First-principles data

rhombohedral barium cerium oxide(10-14) surface in No. 167 by r2SCAN -> surface energy γ 0.85 J/m^2
orthorhombic Na2NiTiO4(011) surface in No. 57 by r2SCAN+U -> surface energy γ 1.06 J/m^2
rhombohedral TlAgBi2Se4 in No. 166, temperature: 600, bands: hse06, carriers: electrons, doping: 19 by phonons at Γ and the response to a field (r2SCAN+rVV10) -> static dielectric constant used in AMSET 75.3, effective PO phonon energy ħω_PO 17 meV
MgMnF6 in R-3, temperature: 300 by r2SCAN+U (remark: without scattering by spins) -> largest principal value of the r2SCAN+U BTE lattice thermal conductivity tensor at 300 K 10.39 W/(m K), average κ_L at 300 K without isotope scattering (r2SCAN+U, phonon BTE) 8.51 W/(m K), r2SCAN+U phonon thermal conductivity in the a direction at 300 K from Boltzmann transport theory 7.55 W/(m K), lattice thermal conductivity along the b axis at 300 K (BTE, r2SCAN+U) 7.55 W/(m K), c-axis lattice thermal conductivity at 300 K from the Boltzmann transport equation with r2SCAN+U 10.39 W/(m K)
MgBeTe2 in Pna21, (110) surface by r2SCAN -> surface energy γ 0.32 J/m^2
orthorhombic Bi2MoO6 in No. 41 by HSE06 -> average volume per atom 14.3 Å³/atom; vs experiment: Bi2MoO6 (Pca21): volume = 13.64 Å³/atom (diffraction)
rhombohedral Mg2GaNbO6 in No. 146, temperature: 300 by r2SCAN -> phonon thermal conductivity along the c axis at 300 K from r2SCAN Boltzmann transport calculations 4.39 W/(m K)
trigonal Ba3Ru2O10 in No. 143, temperature: 300 by r2SCAN -> fractional four-phonon contribution to the inverse lifetime of heat-carrying phonons at 300 K from Boltzmann transport theory at the r2SCAN level 36.1 %, Λ at κ_cum/κ_L = 0.5 (r2SCAN phonon BTE, 300 K) 9.5 nm
monoclinic Mg2NiO3 in No. 12, temperature: 300 by Boltzmann equation in PET-OMat, on a structure that the potential relaxed and DFT didn't (remark: without scattering by spins) -> lattice thermal conductivity along the b axis at 300 K from the Boltzmann transport equation with a machine-learning potential 17.86 W/(m K), lattice thermal conductivity along the c axis at 300 K (BTE, MLIP) 18.63 W/(m K)
zircon-type ScVO4 in I41/amd by r2SCAN+U -> ρ_calc 3.77 g/cm3, energy above the convex hull of competing phases -53 meV/atom; vs experiment: density = 3600 kg/m³
orthorhombic BeTiGeO5 in No. 62 by HSE06 -> computed minimum direct band gap 4.25 eV, computed electronic band gap E_g with SOC included 4.11 eV
Na3Pd in Pnma by the RPA on formation and cohesion (on r2SCAN's orbitals) -> RPA formation energy -0.04 eV/atom, E_coh (RPA) 1.69 eV/atom
LiIn3AlAs3Se2 in Imm2 by r2SCAN+rVV10 -> compression modulus 51 GPa
cubic Ca4Ir6O19 in No. 197 by r2SCAN -> compression modulus 93 GPa
monoclinic SrCaPbMoO6 in No. 7, element: Mo by r2SCAN -> electric field gradient V_zz at the Mo site -6.18 10²¹ V/m², Mo quadrupolar asymmetry parameter η_Q 0.42, quadrupole coupling of ⁹⁵Mo 3.29 MHz, frequency of ⁹⁵Mo's highest NQR line 0.95 MHz
InSnO2 in I4/mmm by r2SCAN -> ρ_calc 6.08 g/cm3, energy above the convex hull of competing phases 47 meV/atom
hexagonal Co6Ni9Ga(10-10) surface in No. 187 by r2SCAN -> surface energy γ 2.14 J/m^2
Sn2GeRuS4 in Cc by r2SCAN -> average volume per atom 22.0 Å³/atom
hexagonal NbAl3B8 in No. 191 by linear response in r2SCAN -> electron-phonon coupling strength 0.50
tetragonal BiMgSiS4 in No. 126 by r2SCAN -> static relative permittivity 14.3
rhombohedral CrTi3(PO4)6 in No. 146 by HSE06 -> heat of formation -2.38 eV/atom
orthorhombic Er15Ga2Si14 in No. 44 by r2SCAN+rVV10 -> spin polarization of the current (negative for minority spin) 0.00 %, rms Fermi velocity 4.41 10⁵ m/s, ω_p,min over all directions 1.71 eV, bulk resistivity times mean free path, ρ_0λ 20.4 10⁻¹⁶ Ω m², resistivity–mean free path product along the most favorable axis 8.5 10⁻¹⁶ Ω m², (ρλ)_max (worst axis) 76.7 10⁻¹⁶ Ω m²
NaLiGa6Sn2P8 in P3m1 by r2SCAN+rVV10 -> shear modulus of elasticity 33 GPa, Young's modulus E 83 GPa
orthorhombic Zn2TiSnN4 in No. 31 by Meep, on r2SCAN with the gap of HSE06 -> extinction ratio of the wire grid at 193 nm 29.8 dB, TM transmittance of the wire-grid polarizer at 193 nm 27 %